formula	space group	observed	functional	remark	electronic permittivity
2H-SnS2	P-3m1	electronic permittivity 5.7 (along c)	BLYP	it relaxed far from the starting structure	4.08
AsKO5Ti	Pna2_1, orthorhombic	-	HSEsol	-	3.25